Compound; Symmetry; Method; Remark; Formation energy [eV per atom]; observed
ZrO2; Pbcn, No. 60; DFT (PBEsol); -; -3.49; ZrO2 (P21/c): formation enthalpy = -1101 kJ/mol (at 298.15 K)
GeSi2C3; P3m1, No. 156; MS2; doubtful: it includes the strain energy of another functional's geometry; 0.63; -
Pb3ZrNb2O9; Cmmm, No. 65; DFT (PBEsol); -; -2.24; -
Sc3Al2GaN6; Pmm2, No. 25; MACE-MPA-0 (machine-learned potential); -; -1.32; -
SnSi2; Fm-3m; SCAN; doubtful: it includes the strain energy of another functional's geometry; 0.91; -
ScIn2GaO6; R3; DFT-LDA; doubtful: it includes the strain energy of another functional's geometry; -2.48; -
Ga2BiAlO6; Cm, No. 8; SevenNet-0 (machine-learned potential); -; -1.90; -
Y2GeSiO7; Cm; WC; -; -2.95; -
FeCo2NiB2; Cm; DFT (PBEsol); -; -0.30; -
EuAuHg2In3; Pmmn, No. 59; PBE+U; -; -0.33; -
Ni2GeSi; P21/c, No. 14; DFT (PBE); -; -0.40; -
DyV2Fe5Co5; Imm2; DFT (PBE); -; -0.09; -
CuIn3; Immm, No. 71; r2SCAN+rVV10; doubtful: it includes the strain energy of another functional's geometry; 0.04; -
Cd2SSe; Cm, No. 8; r2SCAN meta-GGA; -; -0.77; -
Zn3SeTe2; C2221, No. 20; MACE-MPA-0 (machine-learned potential); -; -0.56; -
luzonite-type In3GaAs4; P-43m; PBE+D3; -; -0.27; -